First-principles data

According to DFT-r2SCAN, BeNaAgSiSe4 in I-4, No. 82 (remark: doubtful: the cell and its end members may not have kept one structure) has a ΔH_mix relative to BeAg2SiSe4 (I-4) and BeNa2SiSe4 (I-4) of 21.65 meV/atom. At the DFT-PBEsol level, a (110)-oriented slab of SrLa2 (thickness of about 8 Å, with substitution of the outermost Sr by Ba) shows an avg. NN distance rNN of 3.532 Å, a thickness between the outermost atoms of 6.432 Å and a substituent–host nearest-neighbor distance in the film of 4.104 Å. According to SCAN+rVV10, a (100) film of CsCdAs (about 9 Å thick (on the ordered crystal's own axes), with Bi for the outermost As) has an electron affinity χ of 2.60 eV. According to DFT-PBEsol, a (110)-oriented surface of Mg4Sc3Ag in P4/mmm, No. 123 (4.9 Å slab) has an electron work function of 3.71 eV. According to N12, a (11-20)-oriented surface of Mg2CdHgSe4 in P3m1, No. 156 (4.3 Å slab) has an ionization potential of 5.70 eV. At the DFT-PBEsol level, the neutral yttrium vacancy (VY) (site 2 of 2) in SrY2Te4 in P2/m, No. 10 (cell size N_atoms = 28) (remark: doubtful) shows a net magnetic moment of the simulation cell (spin only) of 1.042 μ_B and a highest spin moment of any atom of 0.079 μ_B. According to MS0, the (001) surface of Ba2VO4 in I4/mmm (6.6 Å film) has an ionization potential of 1.44 eV. At the DFT-PBEsol level, V4CuTe8 in F-43m shows a magnetization M of 0.47 μ_B/atom. At the DFT-PBEsol level, the (10-10) surface of U2Co3Si in P63/mmc (4.4 Å film) (remark: doubtful) shows a surface energy γ of 2.54 J/m2. According to DFT-r2SCAN, HfFeCoGa in F-43m, No. 216 has a DOS near EF (about ±0.4 eV) of 0.289 states/eV per atom. According to DFT (LDA), a free-standing 2D crystal of MoSSe in Pmma, No. 51 (2 layers thick) has a theoretical energy gap of 1.20 eV. When MoSSe (Janus 1H monolayer, P3m1) is measured, the optical gap is 1.75 eV (monolayer, 77 K, photoluminescence). At the DFT (LDA) level, a free-standing 2D crystal of GaTe in R-3m, No. 166 (2 layers thick) shows a theoretical lowest direct band-gap energy E_dir of 1.050 eV. As measured, GaTe (P63/mmc) has a smallest direct gap of 1.45 eV (film, optical transmission). At the DFT-PBEsol level, a (100)-oriented surface of MgAg2TiS4 in I-4, No. 82 (11.3 Å slab) shows a surface energy γ of 0.47 J/m2. According to MACE-MPA-0 (machine-learned potential), Ac2O2BrCl in P4mm, No. 99 has a ΔH_mix relative to AcOBr (P4/nmm) and AcOCl (P4/nmm) of 3.996 meV/atom. According to DFT-PBEsol, Ba2CuO3 in Immm has a DOS near EF (about ±0.4 eV) of 0.125 states/eV per atom. At the DFT-HSE06 level, a molybdenum substitutional on tantalum (MoTa) in Ta2Ni3Zn in P6_3/mmc, No. 194 (1 out of 12) (remark: doubtful: the cells may differ in a second way, such as a distortion that only some of them made, so their differences needn't come from the stated change) shows a substitutional energy of 0.01 eV.